First-principles data

We ran HSE06 hybrid DFT on Al2In3P4Sb(11-20) in R3m (4.1 Å film) and found that its electron affinity is 3.4 eV.
When PbSn2Te3(100) in Immm (11.2 Å film) is calculated with r2SCAN meta-GGA, the mean nearest-neighbor separation is 3.092 Å, the film thickness (nucleus to nucleus) is 9.050 Å and the min. internuclear distance is 3.034 Å.
When In_Al (next to 12 Al) in Al5Cu2 in R-3m (1 in 35) is calculated with DFT-LDA (remark: doubtful: it includes the strain energy of another functional's geometry), the substitutional energy is 0.8 eV.
When a (100) film of NiAu2In (about 8 Å thick ({110} on the underlying tetragonal axes), with Ag for the outermost In) is calculated with HSEsol, the calculated band gap is 0.0 eV.
When Hf2Ti5Zn10Zr3 in I4mm is calculated with r2SCAN meta-GGA, the mean density of states in a window of roughly ±0.4 eV centred on E_F is 0.555 states/eV per atom and the HfZr4Zn5–HfTi4Zn5 mixing energy (P4/mmm endmembers as reference) is 10.22 meV per atom.
We ran HSE12s on the (11-20) surface of ScZrN2 in R-3m (6.4 Å film) and found that its calculated band gap is 0.0 eV.
When AgCdCsTe2(100) in I-4m2 (9.1 Å film) is calculated with N12-SX, the calculated direct band gap is 1.895 eV.
We ran HSE06 hybrid DFT on AgBaBi(11-20) in P-6m2 (4.9 Å film) and found that its calculated band gap is 0.7 eV.
We ran r2SCAN meta-GGA on Hf4N4Sc(001) in I4/m (9.0 Å film) and found that its mean density of states in a window of roughly ±0.2 eV centred on E_F is 0.405 states/eV per atom.
We ran HSE06 hybrid DFT on AlIn3N4 in Pm-3m and found that its calculated band gap is 1.7 eV.
When Cl2O2Pb2Zn in C2/m is calculated with TASK, the effective mass of electrons is 0.50 m_0.
When Sb3Sn(0001) in R-3m (11.0 Å film) is calculated with HSE06 hybrid DFT, the work function Φ is 4.6 eV.
When a (010) slab of AsAuTe (about 8 Å thick (on the ordered crystal's own axes)) is calculated with HSE03, the mean density of states in a window of roughly ±0.2 eV centred on E_F is 0.285 states/eV per atom.
We ran rMS-RPBEl on Bi_Te (next to 2 V and 1 Zr) in a sheet of S4Te2VZr2 (1 in 6) (remark: doubtful: it includes the strain energy of another functional's geometry) and found that its substitutional energy is 0.9 eV.
We ran r2SCAN meta-GGA on a neutral S-on-Pb antisite (next to 5 S and 1 Se) in Pb7S6Se in R-3 (28-atom cell, from the pure elements) (remark: doubtful) and found that its energy of formation is 2.5 eV.
When CuHfPd2 in Pmmn is calculated with r2SCAN meta-GGA, the unit cell dimension a is 4.568 Å, the unit cell dimension b is 5.554 Å and the unit-cell parameter c is 4.823 Å.
We ran r2SCAN meta-GGA on Cd_In in InMg5Zn2 in Fmmm (1 in 4) and found that its substitutional energy is 0.1 eV.
We ran MS0 on O4SrW in I41/amd and found that its calculated band gap is 4.8 eV.
When Y3RhSi3 in P-1 is calculated with r2SCAN meta-GGA, the mean density of states in a window of roughly ±0.4 eV centred on E_F is 0.548 states/eV per atom.
We ran HISS on a (100) slab of F4Pd (about 12 Å thick) and found that its calculated band gap is 2.3 eV.
When the (110) surface of ScTiNi2 in P4/mmm (6.4 Å film) is calculated with DFT (PBEsol), the work function Φ is 3.7 eV.
When BaGe2IrRu(100) in I-4m2 (12.8 Å film) is calculated with r2SCAN meta-GGA, the γ_surf is 1.4 J/m².
When CoNi in R-3m is calculated with r2SCAN meta-GGA, the magnetic moment is 1.3 Bohr magnetons per atom. In the lab, CoNi (alloy, Fm-3m) shows a saturation moment per atom of 1.235 μB (magnetic induction).
When Zn_Cu in CuRh2 in P-3m1 (1 in 9) is calculated with r2SCAN+rVV10, the mean density of states in a window of roughly ±0.4 eV centred on E_F is 1.123 states/eV per atom.
When Ag_Nb in NbS in P3m1 (1 in 18) is calculated with PET-OMAD-S (machine-learned potential), the substitutional energy is 2.0 eV.
When antifluorite CMg2(111) (12.5 Å film) is calculated with DFT (PBEsol), the IP is 3.0 eV.
We ran r2SCAN+SOC on In7Te10 in R32 (remark: doubtful: it includes the strain energy of another functional's geometry) and found that its formation energy from the elements is -0.5 eV per atom.
We ran DFT (PBEsol) on Ru3Sb2Ti2(11-20) in R3m (6.5 Å film) and found that its work function Φ is 4.3 eV.
When vacancy-ordered double perovskite Cl6Cs2Te in Fm-3m is calculated with MS2, the formation energy from the elements is -1.4 eV per atom.
When GeSbTa(100) in P4/nmm (7.4 Å film) is calculated with DFT (PBEsol), the work function Φ is 4.5 eV.
We ran DFT (PBEsol) on a (101) slab of Au2Ca2La (about 8 Å thick (on the ordered crystal's own axes)) and found that its mean density of states in a window of roughly ±0.2 eV centred on E_F is 0.928 states/eV per atom.
We ran r2SCAN meta-GGA on Sr2Ba3CdPb2Te8 in C2/m and found that its effective mass of electrons is 0.18 m_0.